| Compound | Symmetry | Case | Theory | Remark | Result | expt. |
|---|---|---|---|---|---|---|
| fcc Cu(001) slab | - | film thickness 3.6 Å | r²SCAN | - | surface energy 1.76 J/m² | Cu (Fm-3m): mean surface energy 1.725 J/m² (crystal-vapour) |
| In$_4$N$_2$PSb | P1, #1 | neutral V$_{\mathrm{P}}$ defect, supercell size: 32 atoms | PBE | - | DOS near E$_F$ (about ±0.4 eV) 0.154 states/eV per atom | - |
| InGaSSe | R3m, #160 | freestanding sheet, thickness of 2 layers | r2SCAN+D4 | doubtful | ionisation energy 6.01 eV | - |
| beta-Ge3N4 | P63/m | (0001) surface, 7.7 Å film | PBE | doubtful: it includes the strain energy of another functional's geometry | surface energy 1.91 J/m² | - |
| hexagonal MoP(11$\bar{2}$0) slab | - | film thickness 9.7 Å | PBE | - | E$_{vac}$ − E$_F$ 4.55 eV | - |
| EuGe2-type BaSi$_2$(11$\bar{2}$0) slab | - | film thickness 8.2 Å | PET-OMAD-S (machine-learned potential) | - | surface energy 0.54 J/m² | - |
| Ga$_3$AlB$_2$P$_6$ | Cm, #8 | neutral V$_{\mathrm{Ga}}$ defect (site 1 of 2), supercell size: 36 atoms | PBE | doubtful | M$_{tot}$ per cell 0.219 Bohr magnetons; max. atomic spin moment m$_s$ 0.020 Bohr magnetons | - |
| 2H-Si(0001) slab | - | H-terminated 9.5 Å slab | PBE | - | conduction band minimum below the vacuum level 3.74 eV | - |
| NaCl-type CaTe(110) slab | - | film thickness 11.1 Å | HSE06 | - | conduction band minimum below the vacuum level 2.54 eV | CaTe (Fm-3m): electron affinity 3.53 eV (temperature dependence of conductivity and thermionic emission) |
| RhSb$_3$ | Im$\bar{3}$, #204 | - | revPBE | - | theoretical highest occupied to lowest unoccupied eigenvalue gap 0.000 eV | - |
| La$_2$SO$_6$(001) slab | C2/c, #15 | film thickness 8.1 Å | PBE | - | conduction band minimum below the vacuum level 1.12 eV | - |
| BiSbSTe2 | R3m | - | r2SCAN+D3(BJ) | - | theoretical lowest direct band-gap energy E$_{dir}$ 0.645 eV | - |
| bcc Ta(110) slab | - | film thickness 9.4 Å | CHGNet 0.3.0 (machine-learned potential) | - | surface energy 1.93 J/m² | Ta (Im-3m): mean surface energy 2.5 J/m² (solid at melting point) |
| Sb$_3$GaSe$_4$Te$_2$ | Cm, #8 | freestanding sheet, thickness of 2 layers | r2SCAN+D3(BJ) | doubtful | ionisation energy 4.81 eV | - |
| alpha-ThSi2-type LaSi$_2$(100) slab | I4$_1$/amd, #141 | film thickness 6.5 Å | PBE | - | E$_{vac}$ − E$_F$ 3.54 eV | - |
| WMoSi$_4$ | C2/m, #12 | - | PBE | - | heat of formation -0.42 eV atom⁻¹ | - |
| MoTe$_2$ | - | freestanding sheet | PBEsol | - | ionisation energy 4.91 eV | - |
| SnSiO$_4$(010) slab | Cmmm, #65 | film thickness 12.7 Å | LDA | - | ionisation energy 7.56 eV | - |
| Tl$_4$HF$_3$ | - | freestanding sheet | PBE | - | heat of formation -1.22 eV atom⁻¹ | - |
| Hf$_3$SeS$_5$ | - | freestanding sheet | optB86b-vdW | - | ionisation energy 6.90 eV | - |
| SiGe | P$\bar{3}$m1, #164 | neutral Ge$_{\mathrm{Si}}$ defect (next to 4 Si), 32-atom supercell at -1.2% equibiaxial strain parallel to (0001), Si-rich growth conditions | LDA | doubtful: it includes the strain energy of another functional's geometry | formation energy -0.08 eV | - |
| Cd$_3$SeS$_2$(100) slab | Imm2, #44 | film thickness 8.4 Å | r2SCAN+D3(BJ) | - | ionisation energy 6.17 eV | - |
| ZrSnHf$_2$Si$_4$O$_{16}$ | Immm, #71 | neutral Hf$_{\mathrm{Si}}$ defect (site 2 of 2), vs. pure elements, 24 atoms/cell | MACE-MPA-0 (machine-learned potential) | - | formation energy -2.25 eV | - |
| HfSiC$_2$ | R3m, #160 | As$_{\mathrm{C}}$ defect (next to 1 Hf and 3 Si), 1 out of 14 | LDA | doubtful | M$_{tot}$ per cell 0.477 Bohr magnetons; max. atomic spin moment m$_s$ 0.031 Bohr magnetons | - |